Formula; Space group; System; Theory; Result; lab value
Ag14RhI3F12; C2/m; -; r2SCANh; "maximum magnetic moment on an individual atom 1.52 μ_B; saturation magnetic polarisation Js 0.05 T"; -
AsSeF; P21/c, monoclinic; -; r2SCAN+rVV10; "density ρ 4.61 g/cm3; E_compound − E_competing phases 86 meV/atom; E_coh per atom 3.23 eV atom⁻¹"; -
Nb2O5; Pnma, orthorhombic; -; r²SCAN; bulk modulus B0 70 GPa; -
SrAs2O6(11-24); P63/mcm, hexagonal; -; r²SCAN; surface energy γ 0.82 J m-2; -
Sc6HfZr2N6; P-31m, trigonal; -; r2SCAN+rVV10; "density ρ 5.57 g/cm3; E_compound − E_competing phases 75 meV/atom; E_coh per atom 6.59 eV atom⁻¹; DOS(EF) 0.32 per eV per atom"; -
OsO2; P42/mnm, tetragonal; -; r²SCAN; ΔHf -1.05 eV atom⁻¹; formation enthalpy -295.8 kJ/mol (298.15 K, solid-electrolyte emf with DSC heat capacity)
KSr2La2BiCu3O10; P-1; -; r²SCAN; "G 49 GPa; Young modulus 119 GPa"; -
MgRhSn2; Pnma, orthorhombic; -; r²SCAN; ΔHf -0.36 eV atom⁻¹; -
TiB2(110); I41/amd, tetragonal; -; r²SCAN; surface energy γ 3.40 J m-2; -
Tl3MgCdTa3O14; R-3m, rhombohedral; -; r2SCAN+rVV10; "G 67 GPa; Young modulus 175 GPa"; -
CsGaS2-mC16; C2/c; -; evGW0 from r2SCAN; lowest direct quasiparticle bandgap at the evGW₀ level 5.44 eV; -
In12Ga11Sn2P23; Pmm2, orthorhombic; -; r2SCANh; magnetic moment 0.00 Bohr magnetons per atom; -
Ni5Pd; Cmmm, orthorhombic; -; r²SCAN; "density ρ 9.77 g/cm3; E_compound − E_competing phases 33 meV/atom; E_coh per atom 4.53 eV atom⁻¹; DOS(EF) 1.23 per eV per atom"; -
ScAl7O12; Pc; (001) surface; r²SCAN; surface energy γ 1.73 J m-2; -
PtV2O6(1-10); P-1, triclinic; on: cation; r²SCAN; "CO adsorption energy at a metal or metalloid cation site -0.41 eV; H2O adsorption energy at a metal or metalloid cation site -0.98 eV; adsorption energy difference (CO minus H2O) at a metal or metalloid cation site 0.56 eV"; -
delafossite CuFeO2; -; -; r2SCAN+U; magnetic moment 0.00 Bohr magnetons per atom; saturation moment per atom 1.25 μB (delafossite, rhombohedral, powder, in a saturating field, 8 K, pulsed-field magnetization)
ScMnP; Pnma, orthorhombic; double counting: fixed, kelvin: 600; r2SCAN+DMFT at 600 K with a fixed double counting; minimum of the magnetic-ion character at the VBM and at the CBM (DMFT, 0 if gapless or if the gap is set by a wide band) 0.00 %; -
Ir3S8; R-3, rhombohedral; -; HSE; computed energy gap 0.78 eV; -
Li4ZnWO6(010); C2/m, monoclinic; -; r²SCAN; surface energy γ 0.70 J m-2; -
TlB4O6; R-3, rhombohedral; -; r²SCAN; "density ρ 4.29 g/cm3; E_compound − E_competing phases 77 meV/atom; E_coh per atom 6.23 eV atom⁻¹"; -
SrLa2Te4; I-42d; -; r2SCAN+rVV10; "average surface energy of the equilibrium crystal shape 0.66 J m-2; percentage area of the main crystallographic form in the equilibrium habit 33 %; degree of flatness of the equilibrium particle shape 1; Wulff shape elongation 1.03; ECS sphericity 0.97; formation energy E_f of 5 nm NPs -1.762 eV atom⁻¹"; -
Fe2ReIn; Cmcm, orthorhombic; -; r²SCAN; ΔHf 0.05 eV atom⁻¹; -
Sb2Te2S; R-3m, rhombohedral; -; HSE; "computed direct gap Eg^dir 0.47 eV; computed Eg (with SOC) 0.16 eV"; -
YAl3C3; Pnma, orthorhombic; -; r²SCAN; "density ρ 3.90 g/cm3; E_compound − E_competing phases -82 meV/atom; E_coh per atom 5.83 eV atom⁻¹"; -